Simulation summary

## Be₂Ge₂As₃P (C2)
r2SCAN meta-GGA results
E_form: -0.27 eV per atom

## lutetium gallium oxide (LuGaO₃) (P6₃cm)
r2SCAN meta-GGA results
E_form: -2.99 eV per atom

## lutetium bismuth oxide (LuBi₃O₆) (P2/c)
r2SCAN meta-GGA results
E_form: -1.90 eV per atom

## WReS₃Br (P1̄)
r2SCAN+rVV10 results
E_form: -0.63 eV per atom

## hafnium telluride (Hf₃Te₂) (I4/mmm)
r2SCAN+rVV10 results
E_form: -0.71 eV per atom

## mercury molybdenum oxide (Hg₂MoO₄) (P2/c)
r2SCAN+rVV10 results
E_form: -1.39 eV per atom

## GeOF2 (Cc)
HSE06 hybrid DFT results
E_form: -2.08 eV per atom

## BaGeTeO6 (P312)
r2SCAN meta-GGA results
E_form: -1.96 eV per atom

## intermetallic LaAg₈Al₄ (I4/mcm)
DFT (PBEsol) results
E_form: -0.21 eV per atom

## scandium telluride (ScTe₃) (Cmcm)
r2SCAN+rVV10 results
E_form: -0.81 eV per atom

## Mg3InO4 (Pm-3m)
r2SCAN meta-GGA results
E_form: -2.27 eV per atom

## pseudobrookite-type MgTi₂O₅
r2SCAN+rVV10 results
E_form: -3.32 eV per atom
observed: formation enthalpy = -2509 kJ/mol (298 K, NIST-JANAF thermochemical tables)

## samarium tantalum oxide (Sm₆TaO₁₂) (R3̄)
r2SCAN meta-GGA results
E_form: -3.57 eV per atom

## magnesium indium phosphide (MgIn₂P₄) (I4̄2d)
r2SCAN+rVV10 results
E_form: -0.30 eV per atom

## niobium molybdenum technetium sulfide (NbMoTcS₆) (P1)
HSE06+D3 results
E_form: -1.04 eV per atom

## NaBiTeSe (R-3m)
r2SCAN+rVV10 results
E_form: -0.74 eV per atom